Calculations on NiCoCr4B4 [Pmmm, orthorhombic] (ε_biax = -2% in the (100) plane) with PBEsol+DMFT yield a largest lasting moment of a d shell in the paramagnet of 0.225 μB, a largest instantaneous moment of a d shell of 1.925 μB and a mass enhancement of the quasiparticles of 1.286.

With evGW@r²SCAN, we obtain for XeF4 [I4/m, tetragonal] a computed smallest direct gap of 8.897 eV.

Calculations on Cd4HgSe2Te3 [R3m, rhombohedral] with MACE-MPA-0+D3(BJ) (machine-learned potential) yield a shear modulus (Hill average) of 11.51 GPa, a Young's modulus (Hill average) of 31.58 GPa, an elastic constant C11 of 61.05 GPa, an elastic constant C12 of 32.81 GPa, an elastic constant C13 of 28.45 GPa and an elastic constant C33 of 66.44 GPa.

Calculations on C28H24N2O4S4 [P-1] with PET-MAD-S 1.6+D3(BJ) (machine-learned potential) yield a volume of 10.2 Å³/atom. Experimentally, C28H24N2O4S4 (P-1) has a volume of 10.78 Å³/atom (296 K, diffraction).

With r²SCAN, we obtain for CuNb2Sb3 [P-4m2] a density of 8.575 g/cm³, a mean distance to the nearest neighbour of 2.791 Å, a lattice constant a of 3.765 Å, a lattice constant c of 8.398 Å and a mean distance from the Nb site to its 9 nearest neighbours of 2.883 Å.

Calculations on a 2D sheet of Sn3HfSe8 with HSE yield an electron affinity of 5.67 eV.

With GGA-PBEsol, we obtain for AlB2-type CrB2 [P6/mmm, hexagonal] (-0.5% uniaxial deformation along [0001]) a computed band gap of 0.00 eV. As measured, unstrained CrB2 (P6/mmm) has a band gap of 0 eV (a metal, no gap).

Calculations on D019 Ir3Mo with HSE yield a volume of 14.2 Å³/atom. In the lab, it shows a volume of 14.29 Å³/atom (diffraction).